When a 2D form of α-germanium monoselenide (1 monolayer) is calculated with rev-vdW-DF2, the valence band maximum below the vacuum level is 4.68 eV. As measured, GeSe (orthorhombic (GeS-type, Pnma)) has an ionisation energy of 5.47 eV (photoemission). We ran revPBE+D3 on the (11-20) surface of NaAuSe (P63/mmc) (8.8 Å film) and found that its valence band maximum below the vacuum level is 4.90 eV. When cubic silver(I) oxide (111) (Pn-3m) (film thickness 5.4 Å) is calculated with PBE+D3(BJ), the valence band maximum below the vacuum level is 5.38 eV. When the (010) surface of Al3NPSb (Cm) (7.3 Å film) is calculated with r²SCAN+D3(BJ), the valence band maximum below the vacuum level is 5.20 eV. We ran DFT-LDA on the (11-20) surface of hexagonal-diamond Ge (P63/mmc) (6.0 Å film, hydrogen-capped) and found that its valence band maximum below the vacuum level is 5.09 eV. When the (111) surface of diamond cubic Si (Fd-3m) (9.5 Å film, hydrogen-capped) is calculated with DFT (PBE), the valence band maximum below the vacuum level is 4.84 eV. When a 2D form of 2H-WSSe (P63mc) (3L) is calculated with r2SCAN meta-GGA (remark: doubtful), the valence band maximum below the vacuum level is 5.86 eV. When a 2D form of Ga2SeS (R3m) (3L) is calculated with PBE0@PBE (remark: doubtful), the valence band maximum below the vacuum level is 5.84 eV. When rh-indium(III) oxide (0001) (film thickness 9.7 Å) is calculated with PBE+D3, the valence band maximum below the vacuum level is 6.61 eV. Measurements on In2O3 (Ia-3) find an ionisation energy of 8.15 eV. When VNbO5 (010) (Cm) (film thickness 7.5 Å) is calculated with RPBE, the valence band maximum below the vacuum level is 6.81 eV. We ran HSE06@PBE on Ga2InP3 (10-10) (P63mc) (film thickness 6.8 Å) and found that its valence band maximum below the vacuum level is 5.54 eV. We ran DFT (PBEsol) on half-Heusler NiHfSi (110) (film thickness 4.0 Å) and found that its valence band maximum below the vacuum level is 3.97 eV. We ran vdW-DF-cx on InSc5N6 (010) (Cmmm) (film thickness 20.5 Å) and found that its valence band maximum below the vacuum level is 3.82 eV. We ran DFT (PBEsol) on Pb2SeTe (11-20) (R-3m) (film thickness 8.9 Å) and found that its valence band maximum below the vacuum level is 4.76 eV. We ran HSE06@PBE on a 2D form of PbBr2 (lead(II) bromide) (Pnma) (3L) and found that its valence band maximum below the vacuum level is 7.44 eV. We ran DFT-LDA on SnZnAg2O4 (010) (C2/m) (film thickness 8.0 Å) (remark: doubtful: the k-points may have missed a band edge, or a crossing of bands) and found that its valence band maximum below the vacuum level is 5.76 eV.